Simulation summary

simple cubic germanium (space group Pm-3m, #221) by SCAN -> mean atomic volume 19.1 Å³/atom; vs measured: Ge (Fd-3m): volume 22.63 Å³/atom (diffraction)
LiCd (space group Pm-3m, #221) by RPBE (remark: doubtful) -> average band velocity magnitude at E_F 10.95 10⁵ m/s
Mo3ReS5Se3 (space group P3m1, #156), under uniaxial strain of -1.2% in the [11-20] direction by optB88-vdW -> DOS near E_F (about ±0.4 eV) 0.266 states/eV per atom
SrSc2TiO6 (space group R32, #155) by DFT (r2SCAN) -> calculated direct band gap 2.712 eV
Zr4C3N (space group R-3m, #166), biaxial ε_∥ = -2.25%, (0001) plane by WC -> calculated electronic band gap 0.00 eV
SiGe (space group Pmma), +3.6% shear strain between [010] and [100] by DFT-PBEsol -> lowest zone-center optical phonon frequency (negative if imaginary) 92.28 cm^-1
Mn6Hg2CN (space group P4/mmm, #123) by revPBE -> DOS near E_F (about ±0.2 eV) 0.560 states/eV per atom, spin polarization P close to the Fermi level -38.92 %, largest atomic spin magnetic moment 3.285 μB
In2Ga3N5 (space group C2) by DFT-PBEsol -> electron effective mass m* 0.06 m_0
Ba2ZrTiO6 (space group P4/mmm, #123), biaxial ε_∥ = +2%, (001) plane by DFT-PBE -> average in-plane stress (tensile positive) 5.764 GPa
AlB5N3P3 (space group Amm2, #38) by HSE06@PBE -> calculated electronic band gap 1.14 eV
RuTaO4 (space group Cmmm, #65) by PW91 -> DOS near E_F (about ±0.2 eV) 0.621 states/eV per atom
2H-silver indium oxide by DFT-PBEsol (remark: without LO-TO splitting) -> highest-frequency Γ mode without LO–TO splitting 639 cm^-1; vs measured: AgInO2 (3-layer polytype, R-3m): highest zone-centre phonon 614 cm⁻¹ (powder, Raman)